{"compound": "Hg2SnGeAs2P2", "space_group": "C2", "system": "1 + 1 superlattice", "method": "PBEsol", "average volume per atom [A^3/atom]": 25.1}
{"compound": "AgScS2", "space_group": "I-42d", "method": "MACE-MPA-0 (machine-learned potential)", "VRH shear modulus G [GPa]": 7.70, "Young's modulus E in the Hill approximation [GPa]": 21.94, "elastic stiffness c11 [GPa]": 52.27, "elastic stiffness c12 [GPa]": 46.03, "elastic stiffness c13 [GPa]": 47.42, "elastic stiffness c33 [GPa]": 53.62}
{"compound": "MgTiO3", "space_group": "Cmcm", "observed": "MgTiO3 (R-3): volume = 10.25 Å³/atom (diffraction)", "method": "HSE06", "average volume per atom [A^3/atom]": 9.6}
{"compound": "Cu2SnS3", "space_group": "Cc", "method": "PBEsol", "R(589 nm) [%]": 26.93, "real part of the complex refractive index at 589 nm": 2.684, "extinction coefficient k at 589 nm": 1.059, "real part of the complex refractive index at 193 nm": 2.289, "extinction coefficient k at 193 nm": 1.802}
{"compound": "TaFe2Ni2Zn", "space_group": "Imm2", "system": "1 + 1 superlattice", "method": "LDA", "remark": "doubtful", "average volume per atom [A^3/atom]": 11.5}
{"compound": "MgHf2C", "space_group": "R-3m", "method": "PET-MAD-S 1.6 (machine-learned potential)", "elastic stiffness c44 [GPa]": 36.86, "Poisson's ratio (Hill)": 0.227, "aggregate compressional wave velocity V_P [km s⁻¹]": 4.300, "transverse elastic wave velocity in the polycrystal [km s⁻¹]": 2.555, "Debye temperature (elastic) [K]": 321.8}
{"compound": "HfTiPd2Ni2Al2", "space_group": "P-4m2", "system": "1 + 1 superlattice", "method": "HSE06", "N(E) within ~0.4 eV of E_F [states/eV per atom]": 0.451}
{"compound": "La2PdPtGe4", "space_group": "C2/m", "system": "2 + 2 superlattice", "method": "MACE-MPA-0 (machine-learned potential)", "ΔH_f [eV/atom]": -0.90}
{"compound": "MnCoSi", "space_group": "Pnma", "method": "PBEsol", "total magnetic moment per atom [μB per atom]": 1.07}
{"compound": "MnFeNi4Si2", "space_group": "P4/mmm", "method": "vdW-DF-cx", "remark": "doubtful: it includes the strain energy of another functional's geometry", "ΔH_f [eV/atom]": -0.35}
{"compound": "Ba2Au2GaSn", "space_group": "Pmc2_1", "system": "1 + 1 superlattice", "method": "HSE06", "ΔH_f [eV/atom]": -0.64}
{"compound": "Sr2MgZnN", "space_group": "P4/mmm", "method": "HSE06", "N(E) within ~0.4 eV of E_F [states/eV per atom]": 0.579}